Calculated properties

With GGA-PBEsol, we obtain for orthorhombic CoIrNiSi6 (#44) an average distance from Ir to its 8 nearest neighbors of 2.445 angstrom.

Calculations on a (001) slab of niningerite (magnesium monosulfide) (10.4-Å-thick slab) with PET-OMAD-S (machine-learned potential) yield a specific surface energy of 0.44 J/m².

Calculations on a neutral tin-site vacancy (V_{Sn}) (4-fold site) in monoclinic ordered SnGe1.5Si0.5N4 (#8) (28 atoms per supercell) with GGA-PBEsol yield a net μ_spin per cell of 3.986 μB and a largest on-site spin moment of 0.589 μB.

With WC, we obtain for orthorhombic AsGa3PSb(010) (#44) (6.1-Å-thick slab) (remark: doubtful: it includes the strain energy of another functional's geometry) a specific surface energy of 0.71 J/m².

Calculations on monoclinic ordered Ba0.5Sr0.5SnO2 (#4) with GGA-PBEsol yield a theoretical energy gap of 1.60 eV.

With r²SCAN, we obtain for a slab cut parallel to the (110) plane of HfO4V (t_film ≈ 7 Å, surface ∥ parent {100}_tet, S replacing the outermost O) a work function Φ of 6.24 eV.

With r²SCAN, we obtain for B2 RuAl (Pm-3m) a Poisson's ratio (Hill) of 0.275, a speed of sound (longitudinal, polycrystalline) of 6.864 km s⁻¹, a transverse elastic wave velocity in the polycrystal of 3.824 km s⁻¹ and a Debye temperature ΘD from the average sound velocity of 535.5 K. Experimentally, it has a Poisson's ratio of 0.28 (polycrystal, experimental column of Table 8).

Calculations on bromine incorporated on the selenium sublattice (Br_{Se}) in rhombohedral NaSbSe2 (#166) (on 1 of 32 sublattice sites) with r²SCAN yield a unit-cell parameter a of 4.153 angstrom, a unit-cell parameter c of 20.98 angstrom, an average bond length at the dopant site (6 nearest neighbors) of 3.077 angstrom and an atomic volume change ΔΩ/Ω0 of 1.050 %.

Calculations on neutral antisite silver on the iridium sublattice (Ag_{Ir}) (next to 2 Ag, 2 Ir, 4 Mo and 4 W) in monoclinic Ag3Ir3Mo2W4 (#6) (24-atom supercell, referenced to the pure elements) with vdW-DF (remark: doubtful: it includes the strain energy of another functional's geometry) yield an energy of formation of 2.18 eV.

With GGA-PBE, we obtain for Ga3Al5Sb3As5 (Cm) a heat of formation of -0.30 eV per atom.

With SevenNet-l3i5 (machine-learned potential), we obtain for 3C-carborundum a heat of formation of -0.27 eV per atom. In experiments on SiC (F-43m), the formation enthalpy is -0.338 eV/atom (β, cubic, 298 K).

With SevenNet-l3i5 (machine-learned potential), we obtain for rhombohedral ordered ScAl0.75Ga0.25O3 (#146) a Hill-averaged shear modulus GH of 90.30 GPa, a modulus of elasticity (Hill average) of 234.3 GPa, a highest Γ-point phonon frequency of the simulation cell of 702.9 cm⁻¹ and a mixing energy relative to ScAlO3 and ScGaO3 in the R32 structure of -0.080 meV/atom.

Calculations on Pd (palladium) with GGA-PBE yield a unit-cell parameter a of 3.941 angstrom, a mass density of 11.55 g cm⁻³, a mean nearest-neighbour distance of 2.786 angstrom and a shortest interatomic distance of 2.786 angstrom. In experiments on Pd (Fm-3m), a = 3.89 Å (cubic) and the density is 12.02 g/cm³ (cubic, 293 K).

With GGA-PBE, we obtain for antimony incorporated on the silicon sublattice (Sb_{Si}) in tetragonal ordered Ge0.5Si0.5O2 (#113) (on 1 of 4 sublattice sites) (remark: doubtful) an energy of substitution of 5.73 eV.

Calculations on gallium incorporated on the silicon sublattice (Ga_{Si}) (site 1 of 4) in monoclinic C3Si2Sn (#8) (on 1 of 8 sublattice sites) with MACE-MPA-0 (machine-learned potential) yield an energy of substitution of 0.94 eV.

Calculations on EuZn2P2 (P-3m1) with GGA-PBEsol yield a magnetization M of 1.40 μ_B/atom. Experimentally, it has a saturation moment per atom of 1.4 μB (trigonal anti-La2O3 (CaAl2Si2) type, single crystal, in a saturating field, magnetisation versus field).

Calculations on NaScNCl (R3m) with GGA-PBEsol yield a C44 of 30.42 GPa, a Poisson's ratio (Hill) of 0.241, a speed of sound (longitudinal, polycrystalline) of 6.512 km s⁻¹, a transverse elastic wave velocity in the polycrystal of 3.804 km s⁻¹ and a Debye temperature ΘD from the average sound velocity of 501.1 K.

Calculations on rhombohedral ordered In0.5Ga0.5As0.5Sb0.5(11-20) (#160) (4.4-Å-thick slab) with GGA-PBE yield an E_vac − E_CBM of 3.77 eV.

Calculations on rhombohedral Co3RuSi4 (#146) with GGA-PBEsol yield a largest on-site spin moment of 0.254 μB.

Calculations on L12 Fe3Pt(111) (4.3-Å-thick slab) with GGA-PBE yield a work function Φ of 4.76 eV.

With GGA-PBEsol, we obtain for a slab cut parallel to the (11-20) plane of ordered GaP0.5Sb0.5 (slab thickness of about 8 Å) an ionisation energy of 4.90 eV.

With r²SCAN, we obtain for 4H-zinc monoselenide(10-10) (6.9-Å-thick slab) an ionisation energy of 5.88 eV. In the lab, ZnSe (F-43m) shows an ionisation energy of 6.7 eV (sum of band gap and electron affinity).

Calculations on tetragonal GeSiW(100) (#107) (6.5-Å-thick slab) with GGA-PBEsol yield a mean nearest-neighbour distance of 2.574 angstrom, a film thickness (nucleus to nucleus) of 5.119 angstrom and a shortest interatomic distance of 2.523 angstrom.

Calculations on SrPbTi2O6 (I-42m) with MACE-MPA-0+D3(BJ) (machine-learned potential) yield a V/N of 12.2 Å³/atom.

Calculations on a neutral Co vacancy in MnCoNi6 (P4/mmm) (32-atom cell, from the pure elements) with GGA-PBEsol yield an energy of formation of 1.42 eV.

Calculations on oxygen incorporated on the nitrogen sublattice (O_{N}) (site 1 of 2) in β-trisilicon tetranitride (#176) (doped with 6.25% oxygen) with GGA-PBEsol yield a unit-cell parameter a of 7.650 angstrom, a unit-cell parameter c of 2.924 angstrom, an average bond length at the dopant site (3 nearest neighbors) of 1.813 angstrom and an atomic volume change ΔΩ/Ω0 of 0.960 %.

Calculations on double perovskite strontium zinc tungstate (#14) with r²SCAN yield a theoretical lowest direct bandgap of 3.571 eV.

Calculations on orthorhombic ordered In0.75Al0.25Te (#63) with r²SCAN yield a heat of formation of -0.43 eV per atom.

With PBE+D3(BJ), we obtain for Hf2ZrSe5Te (P3m1) a unit-cell parameter a of 3.740 angstrom and a unit-cell parameter c of 18.51 angstrom.

With DFT-LDA, we obtain for a freestanding sheet of rhombohedral In2S3 (diindium trisulfide) (#166) (2-layer) an ionisation energy of 6.77 eV.

Calculations on tetragonal NbRu2Ti(110) (#123) (6.5-Å-thick slab) with GGA-PBEsol (remark: doubtful) yield an electronic DOS in a window of about ±0.2 eV centered on the Fermi energy of 0.777 states/eV per atom.

Calculations on orthorhombic HfN2Sn (#46) with optB88-vdW yield a V/N of 17.4 Å³/atom.